Simulation summary

Calculations on sinoite (Si₂N₂O) (+2.4% uniaxial strain along [100]) with PET-MAD-S 1.6+D3(BJ) (machine-learned potential) yield a volume of 12 Å³ per atom. As measured, unstrained Si2N2O (Cmc21) has a volume of 11.70 Å³/atom (diffraction). With PBE, we obtain for Sr₂ZrTiO₆ in P4/mmm a volume of 13 Å³ per atom.